{"compound": "Rh3Ag", "space_group": "P4/mmm, no. 123", "method": "DFT-PBEsol", "wavenumber of the lowest-lying optical phonon at the Brillouin zone centre (negative if imaginary) [cm-1]": 105.1, "phonon-induced electrical resistivity parallel to the basal plane at 300 K [uOhm cm]": 6.574, "phonon-limited resistivity along the c axis at 300 K [uOhm cm]": 8.376, "dimensionless electron–phonon coupling λ_el-ph": 0.250, "300 K electron mean free path [nm]": 9.585}
{"compound": "B2 YIn", "space_group": "Pm-3m", "method": "DFT (LDA)", "C44 [GPa]": 53.60, "Voigt-Reuss-Hill Poisson ratio ν_VRH": 0.346}
{"compound": "SnSi3", "space_group": "P-4m2, no. 115", "system": "uniaxial strain ε = -2.4% along [100]", "method": "TPSS", "computed bandgap energy [eV]": 0.00}
{"compound": "TiMoN2", "space_group": "P-6m2, no. 187", "method": "DFT-PBEsol", "compression modulus [GPa]": 332}
{"compound": "ZnO", "space_group": "F-43m", "method": "PBEsol on HSE06 bands with spin–orbit coupling", "mean mobility of electrons over crystal directions at 300 K [cm²/(V s)]": 312.6, "electron mobility (strain-plane average, 300 K) [cm²/(V s)]": 312.6, "μ_e,⊥(300 K) along the strain-plane normal [cm²/(V s)]": 312.6, "observed": "ZnO (zincite, P63mc): electron mobility = 200 cm²/(V s) (lattice mobility)"}
{"compound": "BeCdSSe", "space_group": "P3m1, no. 156", "system": "-1.5% (0001) biaxial strain", "method": "DFT-PBEsol", "longitudinal wave speed c_L in a polycrystal [km/s]": 4.643, "S-wave velocity of the polycrystalline material [km/s]": 2.371, "Debye temperature (elastic) [K]": 291.0}
{"compound": "L12 TiPt3", "method": "DFT-PBE", "remark": "without LO-TO splitting", "ω_max(Γ) [cm-1]": 165}
{"compound": "Na2LiSb", "space_group": "P6_3mc, no. 186", "method": "PET-OMAD-S (machine-learned potential)", "compression modulus [GPa]": 19}
{"compound": "hcp hafnium", "space_group": "P6_3/mmc, no. 194", "system": "shear strain of +2.25% between the [1-100] and [11-20] directions", "method": "DFT-r2SCAN", "wavenumber of the lowest-lying optical phonon at the Brillouin zone centre (negative if imaginary) [cm-1]": 86.94}
{"compound": "LaPd2Ga2", "space_group": "I4/mmm", "method": "DFT-PBEsol", "DOS within ~0.2 eV of E_F [states/eV per atom]": 0.801}
{"compound": "Nb4Ru2CN", "space_group": "P-3m1, no. 164", "method": "PET-MAD-S 1.6 (machine-learned potential)", "C44 [GPa]": 25.22, "Voigt-Reuss-Hill Poisson ratio ν_VRH": 0.377, "longitudinal wave speed c_L in a polycrystal [km/s]": 5.884, "S-wave velocity of the polycrystalline material [km/s]": 2.611, "Debye temperature (elastic) [K]": 366.1}
{"compound": "Li2PdO2", "space_group": "Immm", "system": "-2.25% uniaxial strain along [010]", "method": "PBE0@PBE", "computed bandgap energy [eV]": 3.78}
{"compound": "cubic zinc telluride", "system": "-0.8% (001) biaxial strain", "method": "HSE06@PBE", "computed bandgap energy [eV]": 2.25, "observed": "unstrained ZnTe (cubic, F-43m): band gap = 2.25 eV (300 K)"}
{"compound": "rock-salt scandium monoselenide", "space_group": "Fm-3m, no. 225", "method": "DFT-r2SCAN", "mean atomic volume [A^3/atom]": 20.4, "observed": "volume = 20.09 Å³/atom (diffraction)"}
{"compound": "zinc-blende InSb", "space_group": "F-43m", "method": "DFT-PBEsol", "modulus of rigidity (Hill average) [GPa]": 19.81, "Young's modulus E in the Hill approximation [GPa]": 51.44, "C11 [GPa]": 60.28, "C12 [GPa]": 33.74, "C44 [GPa]": 25.91, "ω_max(Γ) of the simulation cell [cm-1]": 171.2, "observed": "shear modulus = 22.1 GPa (isotropic average of measured elastic constants), Young's modulus = 61.9 GPa (zincblende, isotropic polycrystal average), C11 = 66.7 GPa (cubic, single crystal), C12 = 36.49 GPa (zincblende, single crystal, 298 K, adiabatic), C44 = 30.2 GPa (single crystal, 300 K)"}
{"compound": "SrCd", "space_group": "Pm-3m", "method": "DFT-r2SCAN", "mean atomic volume [A^3/atom]": 33.0, "observed": "volume = 32.07 Å³/atom (diffraction)"}
{"compound": "dolomite CaMgC2O6", "space_group": "R-3", "system": "-3% biaxial strain in the (0001) plane", "method": "DFT-PBE", "remark": "doubtful", "m_h* (harmonic average over directions) [m0]": 3.496}
{"compound": "Ga2PSb", "space_group": "P-4m2, no. 115", "system": "lattice parameters set to Ga2PAs values", "method": "DFT-PBEsol", "avg. NN distance r_NN [angstrom]": 2.360, "average nearest-neighbor distance at the 4-coordinate Sb site [angstrom]": 2.499}
{"compound": "Sc2InN3", "space_group": "P-3m1, no. 164", "method": "r2SCAN0", "computed min. direct gap [eV]": 4.397}
{"compound": "breithauptite (NiSb)", "space_group": "P63/mmc", "system": "at 20 GPa", "method": "PET-OMat-S (machine-learned potential)", "wavenumber of the lowest-lying optical phonon at the Brillouin zone centre (negative if imaginary) [cm-1]": 170.6}
{"compound": "Li2CaPbO4", "space_group": "I-42m", "method": "DFT-PBEsol", "heat of formation [eV atom⁻¹]": -1.88}
{"compound": "body-centered cubic tungsten", "method": "DFT-r2SCAN", "length of lattice vector a [angstrom]": 3.173, "D_calc [g/cc]": 19.11, "avg. NN distance r_NN [angstrom]": 2.748, "mean nearest-neighbour (NN) distance of tungsten for a coordination number of 8 [angstrom]": 2.748, "observed": "a = 3.165 Å (α, bcc, 298 K), density = 19.35 g/cm³ (cubic, 293 K)"}
{"compound": "PdS", "space_group": "P42/mmc", "method": "PET-OMAD-S (machine-learned potential)", "compression modulus [GPa]": 105}
{"compound": "Cd2SSe", "space_group": "P3m1, no. 156", "method": "PET-OMAD-S (machine-learned potential)", "mean atomic volume [A^3/atom]": 26.4}